Cd3Zn2STe4 [Cm], at 3 GPa / HSE06 / calculated bandgap: 1.77 eV
Mg2Pt4B [Cmmm], 6 GPa / r²SCAN / unit-cell edge length a: 4.132 angstrom / b-axis length: 11.77 angstrom / c-axis length: 4.160 angstrom / D_calc: 13.79 g/cm³ / mean nearest-neighbour (NN) spacing: 2.277 angstrom / shortest B–X distance (X in the first shell): 2.066 angstrom
YAsTe [Pnma] / LAK (remark: doubtful) / optical reflectivity at a wavelength of 589 nm: 39.44 % / extinction coefficient k at 589 nm: 1.334
InSc2Al4N7 [R3m], -2% isotropic strain within the (0001) plane / evGW0@r²SCAN / calculated bandgap: 2.70 eV
PtPd6Ag [P4/mmm] / PBEsol / calculated bandgap: 0.00 eV
LiLa2AgO2Te2 [P-4m2] / r²SCAN / conduction-band effective mass: 0.86 m₀
Al5InP2As4 [P3m1] / HLE17 / threshold energy for strong absorption (10 per micrometer): 2.969 eV / optical reflectivity at a wavelength of 589 nm: 25.96 % / real refractive index (589 nm): 3.075 / extinction coefficient k at 589 nm: 0.082 / real refractive index (193 nm): 1.788 / extinction coefficient k at 193 nm: 2.673
Ti2NbHfSi4 [Pmmm] / MACE-MPA-0 (machine-learned potential) / volume: 15.7 A^3/atom
MgMn2O4 [R3m] / SCAN+rVV10 (remark: not the ground state) / calculated bandgap: 0.00 eV
Mn4Pd4Pt5 [I4/m] / PBEsol+DMFT / largest local d moment surviving at long times in the paramagnet: 3.924 μ_B / largest equal-time local magnetic moment of any d shell: 4.030 μ_B
LiInSi [F-43m] / optB88-vdW / volume: 20.9 A^3/atom
HfIr3 [Pm-3m] / PBEsol / volume: 15.1 A^3/atom [measured: volume 15.23 Å³/atom (diffraction)]
KAc2OsSe6 [Fm-3m] / r²SCAN / net magnetic moment μ: 0.30 μB/atom
MgPd3 [Pmmn] / PET-OMat-S (machine-learned potential) / volume: 15.7 A^3/atom
Ba2GeTe3 [P-3m1], on the lattice of Ba2SnTe3 / HSE06 / C33: 47.91 GPa / C44: 24.35 GPa / Hill-averaged Poisson ratio: 0.228 / longitudinal wave velocity of the polycrystalline aggregate: 3.197 km s⁻¹ / polycrystalline shear wave velocity: 1.898 km s⁻¹ / Debye temperature from elastic wave velocities: 183.3 K
Fr2AsOF5 [I4mm], at 3 GPa / HSE06 / calculated bandgap: 5.24 eV